DFT results

1. ordered InSe$_{0.5}$S$_{0.5}$ (space group P$\bar{6}$m2, hexagonal), +2% biaxial strain in the (0001) plane: PBE+D3(BJ) calculated minimum vertical band gap 0.181 eV
2. Li2ZrMoO6 (space group R3): r2SCAN meta-GGA calculated minimum vertical band gap 3.040 eV
3. InS (space group P6$_3$/mmc, hexagonal): HSE06 hybrid DFT calculated minimum vertical band gap 1.741 eV [expt.: InS (Pnnm): smallest direct gap = 2.44 eV (single crystal, 300 K, optical measurements)]
4. K3Cl2I (space group P-6m2), on the lattice of Tl3Cl2I: HSE06@PBE calculated minimum vertical band gap 4.266 eV
5. spinel MnIn$_2$O$_4$, -1.5% biaxial strain in the (001) plane: HSE06 hybrid DFT calculated minimum vertical band gap 2.099 eV, largest local magnetic moment (spin contribution) 4.137 μB
6. TaNbO$_5$ (space group Pmn2$_1$, orthorhombic), +3% uniaxial strain along [001]: HSE06@PBE calculated minimum vertical band gap 4.627 eV
7. layered Li$_2$MnO$_3$ (space group C2/m, monoclinic): HSE06 hybrid DFT calculated minimum vertical band gap 4.273 eV, largest local magnetic moment (spin contribution) 2.872 μB [expt.: optical gap = 2.03 eV (roughly, at an unstated temperature, from the optical absorption edge), ordered moment = 2.345 μB (for Mn, 6 K, neutron powder diffraction)]
8. ScGe$_2$SbS$_5$ (space group P3m1, trigonal): rVV10 calculated minimum vertical band gap 0.887 eV